| Crystal | Space group | Functional | Bulk modulus K [GPa] | lab value |
|---|---|---|---|---|
| ordered Sn1.5Ge0.5C | Imm2 | MACE-MPA-0 (machine-learned potential) | 92 | - |
| Li2Te2V | P-4m2 | PET-OMat-S (machine-learned potential) | 24 | - |
| CdCu2Se4Si | I-4 | PET-MAD-S 1.6 (machine-learned potential) | 63 | - |
| Hf2N2S | P-3m1 | r²SCAN | 182 | - |
| NbO4Os | Cmmm | GGA-PBE | 250 | - |
| HfO3Zn | R3c | GGA-PBEsol | 189 | - |
| CCo2O | P-6m2 | SevenNet-0 (machine-learned potential) | 332 | - |
| ordered In0.5Ga0.5As0.25Sb0.75 | R3m | MACE-MPA-0 (machine-learned potential) | 46 | - |
| B2 RuTi | Pm-3m | r²SCAN | 235 | - |
| Au2MgS4Si | Pmn21 | GGA-PBE | 12 | - |
| B2 MgSc | Pm-3m | PET-OMat-S (machine-learned potential) | 47 | - |
| WC-type niobium(III) nitride | - | GGA-PBE | 311 | NbN (hexagonal epsilon-NbN, P63/mmc): bulk modulus = 360 GPa (powder, synchrotron XRD in diamond-anvil cell) |